First-principles data

Crystal	Space group	System	Method	Remark	Result	expt.
Y2C3N6	C2/m, No. 12	-	LDA	-	electron effective mass m* 0.78 m0	-
Sc5RuAl4	P4/mmm, No. 123	-	HSE06	-	calculated E_gap 0.00 eV	-
B3N2As	R32, No. 155	fixed B3N2P cell	r2SCAN+rVV10	-	average nearest-neighbor distance ⟨dNN⟩ 1.548 angstrom; average of the 3 shortest interatomic distances from the As site 2.005 angstrom	-
TiCo4Ge3	I4/mmm	-	SOGGA	-	total magnetic moment per atom 0.32 μB per atom	-
Y2O2S	P6_3/mmc, No. 194	-	r2SCAN	-	ρ_calc 4.864 g/cm^3; average nearest-neighbor distance ⟨dNN⟩ 2.384 angstrom; unit-cell parameter a 3.780 angstrom; c 13.35 angstrom; average of the 4 shortest interatomic distances from the Y site 2.268 angstrom	Y2O2S (hexagonal, P-3m1): density = 4.9 g/cm³
NaInS2	R-3m	on the lattice of NaInSe2	HSEsol	-	calculated minimum direct band gap 2.459 eV	-
Pd10CoNi	I4/mmm, No. 139	-	PET-OMat-S (machine-learned potential)	-	bulk modulus B0 160 GPa	-
GaB3N2Sb2	Imm2	-	rev-vdW-DF2	-	near-Fermi-level density of states (DOS, window half-width ≈ 0.2 eV) 0.212 states/eV per atom	-
K3Ta2AsO9	P-3m1, No. 164	-	HSE06	-	calculated minimum direct band gap 4.510 eV	-
K2LiNbO4	I-4, No. 82	-	PBEsol	-	Hill-averaged shear modulus GH 13.30 GPa; VRH Young's modulus 35.73 GPa; C11 81.76 GPa; C12 29.14 GPa; C13 33.97 GPa	-
MgCu2Sn	P4/mmm, No. 123	-	PBEsol	doubtful	avg. Fermi velocity vF 10.40 10⁵ m/s	-
TiO2	Pna2_1, No. 33	+1% [010] uniaxial strain	PBEsol	-	average volume per atom 24.1 Å³ per atom	unstrained TiO2 (P42/mnm): volume = 10.38 Å³/atom (diffraction)
MgHgSi2As4	I-4, No. 82	fixed MgHgSi2P4 cell	GLLB-SC	-	calculated minimum direct band gap 2.217 eV	-
CaAgZnAl2	Imm2, No. 44	fixed SrAgZnAl2 cell	HSE12s+SOC	-	calculated E_gap 0.00 eV	-
CaCd2ZnTe4	R3m, No. 160	-	PET-OMat-S+D3(BJ) (machine-learned potential)	without LO-TO splitting	ω_max(Γ) 232 cm-1	-
Ga7P3As3Sb	R3m, No. 160	+1.2% [0001] uniaxial strain	r2SCAN	-	unit-cell parameter a 3.980 angstrom; c 69.31 angstrom; ρ_calc 4.860 g/cm^3; average nearest-neighbor distance ⟨dNN⟩ 2.420 angstrom; distance from gallium to the closest atom in its first coordination shell 2.363 angstrom; longest center-to-vertex distance in the Ga coordination polyhedron 2.657 angstrom	-